## Ag2Cr3Hf4Si3O24 (C2)
DFT (r2SCAN) results
computed bandgap energy: 1.15 eV

## Ti2Te (P4/nmm)
r2SCAN+rVV10 results
computed bandgap energy: 0.00 eV

## spinel MgRh2O4
hybrid DFT (HSE06) results
computed bandgap energy: 3.10 eV

## defect chalcopyrite CdAl2S4 (I-4)
hybrid DFT (HSE06) results
computed bandgap energy: 3.94 eV
expt.: band gap = 4.2 eV (tetragonal, approximate)

## TiGe7O16 (Fmmm)
hybrid DFT (HSE06) results
computed bandgap energy: 3.81 eV

## sodium barium copper sulfide (NaBa2Cu3S5) (C2/m)
DFT (r2SCAN) results
computed bandgap energy: 0.62 eV

## aluminum germanide (Al3Ge) (Pmma), spin-unpolarized
DFT (r2SCAN) results
computed bandgap energy: 0.00 eV

## PtGeO4 (P2/m)
hybrid DFT (HSE06) results
computed bandgap energy: 1.42 eV

## Ca2Hf2TiSn3O14 (Cc)
DFT (r2SCAN) results
computed bandgap energy: 3.44 eV

## tin oxide (Sn4O7) (P21/c)
hybrid DFT (HSE06) results
computed bandgap energy: 1.59 eV

## Zn2Sb3As (P41)
hybrid DFT (HSE06) results
computed bandgap energy: 0.80 eV

## aluminum nitride (AlN) (R-3c)
GW (G₀W₀@r2SCAN) results
computed bandgap energy: 3.81 eV
expt.: AlN (P63mc): band gap = 5.9 eV

## calcium platinum oxide (Ca2PtO4) (P-62m)
DFT (r2SCAN) results
computed bandgap energy: 1.45 eV

## YBeVO4 (Pnma)
hybrid DFT (HSE06) results
computed bandgap energy: 3.00 eV

## bismuth scandium sulfide (BiScS3) (R3m)
hybrid DFT (HSE06) results
computed bandgap energy: 2.22 eV

## Mg2ZnS3 (Imm2)
hybrid DFT (HSE06) results
computed bandgap energy: 4.08 eV

## Nb2SiTe4 (P21/c)
hybrid DFT (HSE06) results
computed bandgap energy: 0.38 eV
expt.: Nb2SiTe4 (monoclinic layered, P21/c): band gap = 0.3 eV (single crystal, 77 K, ARPES)

## HfOBr2 (Immm)
DD-RSH-CAM with spin-orbit coupling results
computed bandgap energy: 4.75 eV

## Cu9Cd3GeSb3S13 (R3)
hybrid DFT (HSE06) results
computed bandgap energy: 2.16 eV

## Yb4Bi3 intermetallic (I-43d)
DFT (PBEsol) results
computed bandgap energy: 0.00 eV

## Cs2BiSb (P21/c)
hybrid DFT (HSE06) results
computed bandgap energy: 0.91 eV

## Cs2Hf(O2)F4 (C2)
hybrid DFT (HSE06) results
computed bandgap energy: 5.68 eV

## ZnSiSb2 (I-42d)
DD-RSH-CAM with spin-orbit coupling results
computed bandgap energy: 0.92 eV

## tolbachite (CuCl2) (C2/m)
hybrid DFT (HSE06) results
computed bandgap energy: 2.88 eV